DFT results

1. Sr2HfTaO6 (space group C2/m): DFT (LDA) formation energy -3.72 eV/atom
2. InGaS<sub>2</sub> (space group P4/mmm): MACE-MPA-0 (machine-learned potential) formation energy -0.39 eV/atom
3. paraelectric LiNbO3 (space group R-3c): DFT-PBEsol formation energy -2.60 eV/atom; vs experimental value: LiNbO3 (R3c): formation enthalpy -1338 kJ/mol
4. zinc-blende SiGe: DFT-PBEsol formation energy 0.02 eV/atom
5. In<sub>4</sub>AlAs<sub>5</sub> (space group R3m): optB88-vdW formation energy -0.30 eV/atom
6. Pt<sub>2</sub>Ir<sub>2</sub>GeSi<sub>3</sub> (space group Pm): DFT-PBE formation energy -0.66 eV/atom
7. cubic HfO2 (space group Fm-3m): DFT-r2SCAN formation energy -3.85 eV/atom; vs experimental value: HfO2 (monoclinic, P21/c): formation enthalpy -1144.7 kJ/mol (298 K)
8. KTlF4 (space group I4/mcm): SevenNet-0 (machine-learned potential) formation energy -2.16 eV/atom
9. PbGeO<sub>2</sub> (space group Pnma): r²SCAN+rVV10 (remark: doubtful: it includes the strain energy of another functional's geometry) formation energy -1.34 eV/atom
10. In<sub>4</sub>Sb<sub>3</sub>As (space group P3m1): PBE+D3 (remark: doubtful: it includes the strain energy of another functional's geometry) formation energy -0.13 eV/atom
11. ScAlN<sub>2</sub> (space group P4/mmm): PET-OMat-S (machine-learned potential) formation energy -1.44 eV/atom
12. hafnium silicate (HfSiO<sub>4</sub>) (space group C2): MACE-MPA-0 (machine-learned potential) formation energy -3.15 eV/atom; vs experimental value: HfSiO4 (I41/amd): formation enthalpy -2050 kJ/mol (powder, 298 K, drop solution calorimetry)